First-principles data

When the Cu-Ni-Sn compound Cu2NiSn [F-43m] is calculated with DFT-PBE (remark: without LO-TO splitting), the highest-frequency Γ mode without LO–TO splitting is 195 cm-1. We ran SevenNet-0+D3(BJ) (machine-learned potential) on Li2PbGeTe4 [I-4] and found that its bulk modulus K is 26 GPa. We ran AM05 on cuprous chromite [C2/m] and found that its magnetic moment is 0.00 μB/atom. We ran DFT-PBEsol on Cu6S4SeTe [P3m1] (remark: doubtful) and found that its c is 18.84 Å. When tantalum phosphide [I41md] is calculated with DFT-PBEsol, the bulk modulus K is 220 GPa. In experiments on it, the bulk modulus is 225 GPa (synchrotron XRD in a diamond anvil cell). When CeMg2Si2-type BaPd2As2 is calculated with PBE+U, the volume per atom is 22.5 Å³ per atom. When yttrium oxyorthogermanate [C2/c] is calculated with PET-OMat-S (machine-learned potential), the volume per atom is 14.6 Å³ per atom. In experiments on it, the volume is 14.09 Å³/atom (300 K, diffraction). When Pt6Li6Zn2SnGe [Fmm2] is calculated with DFT (LDA), the a is 8.563 Å, the lattice constant b is 11.03 Å, the c is 9.440 Å, the calculated density is 11.43 g cm⁻³ and the ⟨d_NN⟩ is 2.571 Å. We ran PBE+D3(BJ) on NbW3S7Se [Pm] ((001) biaxial strain, ε = -2%) and found that its computed band-gap energy is 0.00 eV. We ran DFT-HSE06 on potassium fluoride [Fm-3m] (+2% strain along the [001] axis, no transverse cell relaxation) and found that its computed band-gap energy is 8.15 eV. As measured, unstrained KF (Fm-3m) has a band gap of 10.9 eV. When matlockite-type PbFBr is calculated with PET-OMAD-S (machine-learned potential), the volume per atom is 21.7 Å³ per atom. In experiments on PbFBr (P4/nmm), the volume is 22.10 Å³/atom (diffraction). We ran DFT-PBEsol on Sc2GaY2N5 (scandium gallium yttrium nitride) [I4/mmm] (uniaxial strain ε = +0.5% along [100]) and found that its volume per atom is 12.4 Å³ per atom. When Pt3ZnO6 (platinum zinc oxide) [Cmmm] (uniaxial strain ε = +0.5% along [100]) is calculated with PET-OMat-S (machine-learned potential), the total energy per atom referenced to zero strain is 0.234 meV atom⁻¹ and the applied uniaxial stress (σ > 0 for tension) is 1.239 GPa. We ran DFT-PBE on the Co-Pd-Ni compound Co2PdNi4 [R-3m] and found that its spin polarisation near the Fermi level is -74.81 % and its maximum atom-resolved spin moment is 1.800 μB. When WSnS4 (tungsten tin sulfide) [Cmmm] (external pressure of 3 GPa) is calculated with DFT-PBE, the electronic density of states near the Fermi level (within about 0.2 eV) is 0.472 states/eV per atom. When SrPbTi2O6 (strontium lead titanium oxide) [P4/mmm] ((001) biaxial strain, ε = +0.75%) is calculated with DFT-PBE, the total energy per atom referenced to zero strain is 1.230 meV atom⁻¹ and the ⟨σ_∥⟩ (tension positive) is 2.355 GPa.